| Crystal | Space group | Case | Functional | Atomic volume [Å3/atom] | measured |
|---|---|---|---|---|---|
| Rb3KI4 | Cmmm | - | PBEsol | 47 | - |
| RbH | Pm-3m | - | SevenNet-l3i5+D3(BJ) (machine-learned potential) | 23 | RbH (Fm-3m): volume 27.50 Å³/atom (diffraction) |
| ZrMoSi2 | #11 | - | r2SCAN+SOC | 16 | - |
| MgAgInSi | #8 | - | PBEsol | 20 | - |
| SiGe | #187 | - | PBEsol | 21 | - |
| NbPd2Cu | #123 | - | HSE06 | 15 | - |
| HfZnAl2 | P4/mmm | - | SG4 | 16 | - |
| Ti2CoGa | #216 | - | OFR2 | 14 | - |
| Ga4AlInAs2Sb4 | #5 | - | HSE06 | 28 | - |
| Zn2SSe | #156 | (0001)-plane biaxial strain: -0.5% | PBEsol | 21 | - |
| GeGaAsSe | P3m1 | - | rev-vdW-DF2 | 25 | - |
| RbScO2 | #129 | at a pressure of 3 GPa | r2SCAN+D3(BJ) | 17 | RbScO2 (P63/mmc) at ambient pressure: volume 14.63 Å³/atom (diffraction) |